First-principles data

LDA predicts that PbTiO4 (space group Cmmm) (+2.4% biaxial strain in the (001) plane) has an electron effective mass of 0.27 m0.
SevenNet-0 (machine-learned potential) gives ZrTaC (space group R3m) a cell volume per atom of 15.4 A^3/atom.
SCAN predicts that In5AlSbPAs4 (space group Pm) (remark: doubtful: it includes the strain energy of another functional's geometry) has a ΔH_f of -0.31 eV atom⁻¹.
optB86b-vdW gives Mn3Al (space group I4/mmm) (+2% (001) biaxial strain) a cell volume per atom of 12.2 A^3/atom.
r2SCAN predicts that barium metatitanate (space group Pm-3m) (in the unit cell of SrTiO3) (remark: without LO-TO splitting) has a highest Γ-point phonon frequency of 522 1/cm. In the lab, unstrained BaTiO3 (P4mm) shows a highest zone-centre phonon of 515 cm⁻¹ (single crystal, Raman).
PET-MAD-S 1.6 (machine-learned potential) gives Ti2MoPtSi4 (space group Pm) a min. optical phonon freq. at Γ (imag. as negative) of 88.68 1/cm.
PBE gives LaCr12C6 (space group R-3m) a maximum local spin moment of 0.000 Bohr magnetons.
r2SCAN predicts that HgCo5O8 (space group F-43m) has a theoretical band gap on the k-point mesh, which may exceed the true gap (0 if below 0.1 eV) of 0.99 eV.